DFT results

According to SevenNet-0 (machine-learned potential), GeSc2Te4 (I-4m2) has an average volume per atom of 30 Å^3/atom. At the PBEsol level, ordered In₀.₂₅Ga₀.₂₅Al₀.₅N (No. 111) shows an average volume per atom of 12 Å^3/atom. According to PBEsol, Ti₃MoIrCu₅ (No. 38) (under 8 GPa pressure) has an average volume per atom of 13 Å^3/atom. According to EAM (force field), FePt₂Ni (No. 65) has an average volume per atom of 13 Å^3/atom. According to PET-MAD-S 1.6 (machine-learned potential), Ge₇SeTe₆ (No. 146) (-3.6% isotropic strain within the (0001) plane) has an average volume per atom of 27 Å^3/atom. According to PBE, Ti3Pb3S2O2 (C2) has an average volume per atom of 20 Å^3/atom. At the PET-OMAD-S (machine-learned potential) level, Cd₆SSe₂Te₃ (No. 8) (-0.75% isotropic strain within the (001) plane) shows an average volume per atom of 30 Å^3/atom. According to PET-OMAD-S (machine-learned potential), PtCoO₂ delafossite (-0.75% isotropic strain within the (112̄0) plane) has an average volume per atom of 10 Å^3/atom. According to PBE, ordered SnGe₁.₅Si₀.₅N₄ (No. 5) (+2.4% isotropic strain within the (001) plane) has an average volume per atom of 13 Å^3/atom. According to SevenNet-0+D3(BJ) (machine-learned potential), ordered Hf₀.₅Ti₀.₅O₂ (No. 12) has an average volume per atom of 13 Å^3/atom. At the PET-OMAD-S (machine-learned potential) level, polar orthorhombic HfO₂ (No. 29) (under uniaxial strain of -1% in the [100] direction) shows an average volume per atom of 11 Å^3/atom. Experimentally, unstrained HfO2 (P21/c) has a volume of 11.53 Å³/atom (diffraction). At the PBEsol level, B2 NiGa (Pm-3m) shows an average volume per atom of 12 Å^3/atom. Experimentally, NiGa (Pm-3m) has a volume of 12.02 Å³/atom (diffraction). According to LDA, Pb₂ZnS₂Te (No. 107) (under 6 GPa pressure) has an average volume per atom of 24 Å^3/atom. According to PBEsol, Ba2HfPbO6 (P4/mmm) (+1.5% biaxial strain in the (001) plane) has an average volume per atom of 15 Å^3/atom. At the GFN1-xTB (tight binding) level, Co3NiSi4 (R3) (at 4 GPa) shows an average volume per atom of 11 Å^3/atom. At the PBE+D4 level, cubic LaAlO₃ (-1% isotropic strain within the (111) plane) shows an average volume per atom of 11 Å^3/atom. In experiments on unstrained LaAlO3 (Pm-3m), the volume is 11.11 Å³/atom (diffraction). At the PBEsol level, Fe₇Co (No. 10) (under uniaxial strain of -2% in the [010] direction) shows an average volume per atom of 11 Å^3/atom. According to PET-MAD-S 1.6 (machine-learned potential), GeSc2SeTe3 (Imm2) has an average volume per atom of 29 Å^3/atom. At the LDA level, 2H-WSe2 (P63/mmc) shows an average volume per atom of 20 Å^3/atom. In the lab, it shows a volume of 20.26 Å³/atom (diffraction). At the MS2 level, Li₂ZrN₂ (No. 164) shows an average volume per atom of 10 Å^3/atom. According to PET-OMat-S (machine-learned potential), RuCo₂NiSi₈ (No. 47) has an average volume per atom of 14 Å^3/atom. At the Stillinger-Weber (force field) level, Hg2STe (R3m) (+1.5% uniaxial strain along [11-20]) shows an average volume per atom of 29 Å^3/atom. According to EAM (force field), AgCu₂ (No. 164) has an average volume per atom of 14 Å^3/atom. According to PET-OMat-S (machine-learned potential), Ni₆GaBi (No. 25) has an average volume per atom of 13 Å^3/atom. At the SevenNet-l3i5 (machine-learned potential) level, KSbP₂ (No. 227) shows an average volume per atom of 43 Å^3/atom. At the PBEsol level, KBiHf₂O₆ (No. 121) shows an average volume per atom of 13 Å^3/atom. According to PBEsol, Ta3Ir2Co6Al (Cm) (at 6 GPa) has an average volume per atom of 13 Å^3/atom. At the r2SCAN level, 15R-ZnS shows an average volume per atom of 20 Å^3/atom. Experiment gives it a volume of 19.85 Å³/atom (15-layer polytype, diffraction). According to PET-OMat-S (machine-learned potential), NiSnNb₂O₈ (No. 12) has an average volume per atom of 14 Å^3/atom. At the PBE level, YInGaP3 (C2/m) shows an average volume per atom of 21 Å^3/atom. At the PBEsol level, ordered SrZr₀.₅Hf₀.₅O₃ (No. 225) shows an average volume per atom of 14 Å^3/atom. According to MACE-MPA-0 (machine-learned potential), BaSrZr2O6 (Imm2) has an average volume per atom of 15 Å^3/atom.